Task: estimate the HSE result for a substitutional Ti impurity at the Sb site (TiSb) (next to 6 Te) in GeSb$_4$STe$_6$ in No. 164 (1 in 16) (remark: doubtful).
Answer: calculated largest gap near E$_F$ 0.451 eV and calculated E$_{gap}$ (HOMO-LUMO) 0.451 eV

Q: What does HSE give for KRhO$_2$ in No. 166?
A: The calculated largest gap near E$_F$ is 3.255 eV and the calculated E$_{gap}$ (HOMO-LUMO) is 3.255 eV.

Q: What does HSE give for MgScInS$_4$ in No. 74?
A: The calculated largest gap near E$_F$ is 1.705 eV and the calculated E$_{gap}$ (HOMO-LUMO) is 1.705 eV.

Task: estimate the LDA result for a substitutional W impurity at the Ge site (WGe) in Bi$_2$Ge$_3$O$_9$ in No. 176 (1 in 6).
Answer: calculated largest gap near E$_F$ 1.745 eV and calculated E$_{gap}$ (HOMO-LUMO) 1.745 eV

Task: estimate the HSE result for the neutral Mg self-interstitial (Mg$_{i}$) in ordered Mg$_{0.25}$Zn$_{0.75}$Se$_{0.75}$Te$_{0.25}$ in No. 156 (32-atom cell).
Answer: calculated largest gap near E$_F$ 0.950 eV and calculated E$_{gap}$ (HOMO-LUMO) 0.950 eV

Q: What does B1WC give for a substitutional Cl impurity at the I site (ClI) (3-fold site) in strontium diiodide in No. 61 (1 in 16)?
A: The calculated largest gap near E$_F$ is 4.670 eV and the calculated E$_{gap}$ (HOMO-LUMO) is 4.670 eV.

Task: estimate the LDA result for a neutral Na-on-In antisite (site 1 of 2) in NaIn2BiI6 in R3 (30-atom cell).
Answer: calculated largest gap near E$_F$ 1.851 eV and calculated E$_{gap}$ (HOMO-LUMO) 1.851 eV

Q: What does DSH give for Rb$_2$LiAsO$_4$ in No. 36?
A: The calculated largest gap near E$_F$ is 8.369 eV and the calculated E$_{gap}$ (HOMO-LUMO) is 8.369 eV.

Q: What does HSE give for HgZnSeTe in R3m?
A: The calculated largest gap near E$_F$ is 0.582 eV and the calculated E$_{gap}$ (HOMO-LUMO) is 0.582 eV.

Task: estimate the HSE result for a neutral Cd vacancy defect (VCd) (site 1 of 2) in ordered Cd$_{0.5}$Zn$_{0.5}$S in No. 8 (32-atom cell).
Answer: calculated largest gap near E$_F$ 2.139 eV, calculated E$_{gap}$ (HOMO-LUMO) 0.000 eV, net μ$_{spin}$ per cell 2 μ_B and maximum site-projected spin moment 0.357 μ_B

Task: estimate the r²SCAN+rVV10 result for a substitutional Sn impurity at the P site (SnP) (site 5 of 7) in Ag$_3$P$_{11}$ in No. 8 (1 in 22).
Answer: calculated largest gap near E$_F$ 0.603 eV and calculated E$_{gap}$ (HOMO-LUMO) 0.000 eV

As measured, undoped WO3 (P21/c) has a band gap of 2.6 eV (bulk).
Task: estimate the GGA-PBEsol result for a substitutional Hf impurity at the W site (HfW) in tungstic oxide in No. 113 (1 in 8) (remark: doubtful: the cell isn't fully relaxed).
Answer: calculated largest gap near E$_F$ 1.451 eV and calculated E$_{gap}$ (HOMO-LUMO) 0.000 eV

Task: estimate the HSE result for a substitutional Zr impurity at the Y site (ZrY) in La$_2$Y$_2$Lu$_2$O$_9$ in No. 164 (1 in 6).
Answer: calculated largest gap near E$_F$ 3.703 eV, calculated E$_{gap}$ (HOMO-LUMO) 1.181 eV, net μ$_{spin}$ per cell 1 μ_B and maximum site-projected spin moment 0.051 μ_B

Experimentally, GeS (orthorhombic) has a band gap of 1.6 eV (indirect).
Q: What does r²SCAN give for germanium(II) sulfide in No. 160?
A: The calculated largest gap near E$_F$ is 0.285 eV and the calculated E$_{gap}$ (HOMO-LUMO) is 0.285 eV.

Measurements on undoped HgS (red, P3121) find a band gap of 2.07 eV.
Task: estimate the HSE06+D3(BJ) result for Ge substituting for S in cinnabar (HgS) in P3221 (1 in 12) (remark: doubtful).
Answer: calculated largest gap near E$_F$ 0.850 eV

Q: What does HISS give for zinc gallium sulfide in No. 111?
A: The calculated largest gap near E$_F$ is 3.791 eV and the calculated E$_{gap}$ (HOMO-LUMO) is 3.791 eV.

Experimentally, undoped ZnTa2O6 (Pbcn) has a band gap of 4.36 eV.
Q: What does HSE give for a substitutional Cr impurity at the Zn site (CrZn) in zinc tantalate in No. 136 (1 in 4)?
A: The calculated largest gap near E$_F$ is 2.355 eV, the calculated E$_{gap}$ (HOMO-LUMO) is 0.066 eV and the net μ$_{spin}$ per cell is 4 μ_B.

As measured, undoped PbS (Fm-3m) has a band gap of 0.41 eV (direct).
Task: estimate the LDA result for a substitutional Ta impurity at the Pb site (TaPb) in galena (lead sulphide) in No. 225 (1 in 16) (remark: doubtful: the moment doesn't fit the electron count, so bands are partly filled on this k-mesh).
Answer: calculated largest gap near E$_F$ 0.788 eV and calculated E$_{gap}$ (HOMO-LUMO) 0.000 eV

In the lab, Sr2ScO3F (K2MgF4-type layered perovskite, I4/mmm) shows a band gap of 5.38 eV (powder, diffuse reflectance spectroscopy).
Q: What does DD-RSH-CAM give for Sr$_2$ScO$_3$F in No. 129?
A: The calculated largest gap near E$_F$ is 6.968 eV and the calculated E$_{gap}$ (HOMO-LUMO) is 6.968 eV.

Q: What does HSE give for CuInSi2O6 in R3 (remark: doubtful)?
A: The calculated largest gap near E$_F$ is 2.113 eV.

Q: What does HISS give for PbSnSSe in No. 10?
A: The calculated largest gap near E$_F$ is 0.239 eV and the calculated E$_{gap}$ (HOMO-LUMO) is 0.239 eV.

Task: estimate the GAM result for a two-dimensional crystal of SrGe$_2$I$_6$.
Answer: calculated largest gap near E$_F$ 2.421 eV and calculated E$_{gap}$ (HOMO-LUMO) 2.421 eV

Task: estimate the r²SCAN0 result for a substitutional Al impurity at the Ti site (Al$_{Ti}$) in V$_2$Ti$_2$O$_7$ in No. 12 (1 in 6).
Answer: calculated largest gap near E$_F$ 1.917 eV, net μ$_{spin}$ per cell 11 μ_B and maximum site-projected spin moment 1.655 μ_B

Task: estimate the r²SCAN+rVV10 result for a substitutional Bi impurity at the Se site (BiSe) (next to 3 Mo) in ordered W$_{0.25}$Mo$_{0.75}$SSe in No. 25 (1 in 8).
Answer: calculated largest gap near E$_F$ 0.686 eV and calculated E$_{gap}$ (HOMO-LUMO) 0.000 eV